First-principles data

formula; symmetry; case; functional; V/N [Å³ per atom]; measured
In2SbTe; P4/mmm; -; r²SCAN; 29.0; -
Sc3GeTe2; P-3m1; -; r2SCAN+SOC; 24.1; -
tetragonal YTiIr2Al; I-4m2; -; HSE; 18.3; -
triclinic ordered Si1.75Ge1.25P4; P1; -; GGA-PBEsol; 20.5; -
Ti3Mo; Immm; -; rMS-RPBEl; 16.7; -
orthorhombic BaAuAs2; Cmcm; -; HSE; 24.9; -
MgHgCd2Te4; Cm; -; DFT-LDA; 32.5; -
NaAuF4; I4/mcm; -; MS0; 13.8; volume 13.90 Å³/atom (diffraction)
tetragonal GaO; I4/mmm; -; PBEsol+D3; 13.8; -
trigonal Mg3CdZn2O6; P3m1; -; r²SCAN; 12.5; -
zinc-blende MgTe; -; +2% uniaxial strain along [001]; PET-MAD-S 1.6 (machine-learned potential); 33.9; unstrained MgTe (P63mc): volume 33.00 Å³/atom (diffraction)
tetragonal HfSc3Ga4Sb4; I4mm; -; GGA-PBEsol; 21.2; -